| Compound | Symmetry | Case | observed | Functional | Calculated min. direct gap [eV] |
|---|---|---|---|---|---|
| ZnTe | P6_3mc, #186 | - | ZnTe (F-43m): band gap = 2.39 eV (2 K) | HSE06@PBE | 1.927 |
| AgAlMo2O8 | P2, #3 | -1.5% (001) biaxial strain | - | HSE06@PBE | 2.624 |